When Ba2TlInSb2 (Cm) is calculated with DFT-PBEsol (remark: doubtful), the static dielectric constant ε0 is 19.
We ran DFT-PBEsol on Y3AgAl5 (P-62m) and found that its bulk modulus is 84 GPa.
We ran DFT-PBEsol on Ag5Sn (P-62m) (+2% biaxial strain in the (0001) plane) (remark: doubtful) and found that its strain energy per atom is 7.601 meV per atom.
We ran rSCAN on Hf4AlSiC2 (P-6m2) and found that its mean density of states in a window of roughly ±0.2 eV centred on EF is 0.360 states/eV per atom.
We ran HSE12s+SOC on Mo2Ag2Cu (I4mm) (at 4 GPa) and found that its mean atomic volume is 15 Å3/atom.
We ran WC on beta-bismuth arsenate and found that its heat of formation is -1.2 eV/atom. Experimentally, BiAsO4 (phase not stated) has a formation enthalpy of -795.21 kJ/mol (298.15 K).
We ran DFT-r2SCAN on SrNiTeO6 (P312) (+3.6% biaxial strain in (0001), no Poisson relaxation) and found that its mean nearest-neighbor separation is 1.995 angstrom, its shortest bond length from Sr to its first coordination sphere is 2.593 angstrom and its longest Sr bond length in the first coordination shell is 2.593 angstrom.
When MoNi3Al2 (P4/mmm) is calculated with DFT-PBEsol, the mean atomic volume is 12 Å3/atom.
When CaCd3Zn (I4mm) is calculated with LAK, the theoretical energy band gap is 0.0 eV.
When Ni4Ag4Ge (I4/mmm) is calculated with DFT-r2SCAN, the theoretical energy band gap is 0.0 eV.
We ran HISS on InSeH (P1) and found that its theoretical energy band gap is 2.4 eV.
We ran DFT (LDA) on Y2ScAg (P4mm) and found that its theoretical energy band gap is 0.0 eV.
We ran DFT-PBEsol on rock-salt MgSe (Fm-3m) (+1.5% biaxial strain in the (110) plane) and found that its strain energy per atom is 3.753 meV per atom and its average in-plane normal stress (+ tensile, − compressive) is 1.977 GPa.
We ran DD-RSH-CAM on Al4BP5 (R3m) and found that its theoretical minimum direct band gap is 1.933 eV.
When Ba2ZrS2Se2 (I4/mmm) is calculated with DFT-r2SCAN (remark: doubtful), the electron effective mass is 0.29 mₑ.
When ScGa4AlN6 (P3m1) is calculated with DFT-PBEsol, the ΘD (elastic) is 535.8 K.
When CaZnAl (C2/m) is calculated with DFT-HSE06, the heat of formation is -0.3 eV/atom.
We ran DFT-PBEsol on BaSnAs (P21/m) (remark: doubtful: it relaxed to a cell whose proportions differ from the given one's by over 8%) and found that its mean atomic volume is 31 Å3/atom.
We ran HISS on Ru2RhNiAl4 (Pmm2) (uniaxially strained by -3% along [100]) and found that its theoretical energy band gap is 0.0 eV.
When Sn5Si3C2 (R3m) is calculated with DFT-r2SCAN, the mean density of states in a window of roughly ±0.2 eV centred on EF is 0.461 states/eV per atom.
We ran AM05 on TiTaAl2 (P2/m) and found that its mean density of states in a window of roughly ±0.2 eV centred on EF is 0.915 states/eV per atom and its mean magnitude of the group velocity on the Fermi surface is 2.776 10⁵ m/s.
When Mn2Fe2Ni (I4mm) (under uniaxial strain of +1% in the [001] direction, other dimensions fixed) is calculated with r²SCAN+rVV10, the mean density of states in a window of roughly ±0.2 eV centred on EF is 0.570 states/eV per atom, the electron spin polarization in an energy window around EF is -47.79 % and the largest local magnetic moment (spin contribution) is 3.767 μB.
When Y4SbS3 (Cmmm) is calculated with DFT-HSE06, the mean atomic volume is 23 Å3/atom.
When Mg2Sc2Au2AgZn (P-4m2) is calculated with PET-MAD-S 1.6 (machine-learned potential), the lowest zone-center optical phonon frequency (negative if imaginary) is 28.54 cm^-1.
We ran rev-vdW-DF2 on strontium iodide (SrI2) (R-3m) and found that its lowest zone-center optical phonon frequency (negative if imaginary) is 70.09 cm^-1, its average κL at 300 K is 0.955 W/(m·K), its in-plane (⊥ c) lattice thermal conductivity at 300 K is 1.194 W/(m·K), its c-axis lattice thermal conductivity at 300 K is 0.477 W/(m·K) and its average lattice thermal conductivity of the isotopically pure crystal at 300 K is 0.955 W/(m·K).
When C2ZnN2S2 (P21/c) is calculated with rVV10 (remark: without LO-TO splitting), the top zone-centre optical mode is 2083 cm^-1.
When zinc metagermanate ilmenite is calculated with r²SCAN+D3(BJ)-ATM, the lowest zone-center optical phonon frequency (negative if imaginary) is 135.0 cm^-1, the orientationally averaged electronic relative permittivity εr,∞ is 3.998, the long-wavelength index of refraction (isotropic average) is 1.999 and the Δn (ne − no) is -0.043.
We ran PET-OMat-S (machine-learned potential) on CdZn4Te5 (P3m1) and found that its mean atomic volume is 31 Å3/atom.
We ran r²SCAN+SOC on Pb3Si2 (R-3m) and found that its mean atomic volume is 32 Å3/atom.
We ran DFT-HSE06 on Sn4GePb3 (Pmm2) and found that its theoretical energy band gap is 0.0 eV.
We ran DFT-r2SCAN on Na3LaAc2Te6 (C2/m) and found that its static dielectric constant ε0 is 14.
When alpha-titanium (P63/mmc) is calculated with EAM (force field), the mean atomic volume is 18 Å3/atom. Experiment gives it a volume of 17.64 Å³/atom (diffraction).